According to HSE06+D3, GaAlSe2 in P-3m1 has an atomic volume of 23.7 Å^3/atom.

According to DFT-r2SCAN, TiCoNi2 in P4/mmm has an atomic volume of 11.4 Å^3/atom.

According to r2SCAN+rVV10, CsRuCuAs2 in I-4m2 has an atomic volume of 23.5 Å^3/atom.

In the lab, CaGa2O4 (P21/c) shows a volume of 13.29 Å³/atom (diffraction). At the DFT-r2SCAN level, CaGa2O4 in Fd-3m shows an atomic volume of 11.7 Å^3/atom.